{"compound": "BaAs₂S₄", "space_group": "#9", "method": "HSEsol", "atomic volume [Å^3/atom]": 26.4}
{"compound": "Eu2CuH6", "space_group": "Fm-3m", "method": "DFT (r2SCAN)", "weighted surface energy γ̄ (Wulff shape) [J/m2]": 0.621, "area fraction of the dominant facet family in the Wulff shape [%]": 43, "flatness of the Wulff polyhedron": 1, "elongation of the Wulff polyhedron": 1, "particle sphericity from the Wulff construction": 0.96, "nanoparticle formation energy (size 5 nm) [eV per atom]": -0.375}
{"compound": "RbAg4Sb2", "space_group": "R-3m", "system": "(0001) surface", "method": "DFT (r2SCAN)", "work function φ [eV]": 1.41}
{"compound": "BaAuO2", "space_group": "C2/m", "method": "DFT (r2SCAN)", "vertical energy gap from the conduction band edge to the next band up [eV]": 1.29, "smallest separation ΔE_min to the next band for near-edge hole states [eV]": 0.26, "lowest hole effective mass in any crystal direction [m_0]": 0.93, "maximum eigenvalue of the hole effective-mass tensor [m_0]": 1.93, "depth of the highest opposite-spin valence state below the valence band maximum [eV]": 0.00, "splitting between the top two valence bands at the VBM [eV]": 0.31}
{"compound": "lithium metagermanate", "space_group": "#36", "experiment": "volume = 10.66 Å³/atom (diffraction)", "method": "DFT (r2SCAN)", "atomic volume [Å^3/atom]": 10.6}
{"compound": "ScNbO4", "space_group": "P21/c", "experiment": "ScNbO4 (monoclinic wolframite-type, P2/c): band gap = 4.8 eV (powder, UV-vis diffuse reflectance)", "method": "hybrid DFT (HSE06)", "theoretical band gap [eV]": 4.96}
{"compound": "Zr₅Sn₃", "space_group": "#193", "experiment": "formation enthalpy = -569.6 kJ/mol (direct synthesis calorimetry)", "method": "r²SCAN+rVV10", "formation enthalpy [eV per atom]": -0.67}
{"compound": "Ba₁₅ZnO₄F₂₄", "space_group": "#8", "method": "DFT (r2SCAN)", "density [g cm⁻³]": 4.75, "energy relative to competing phases [meV atom⁻¹]": 97, "energy of cohesion [eV per atom]": 5.25}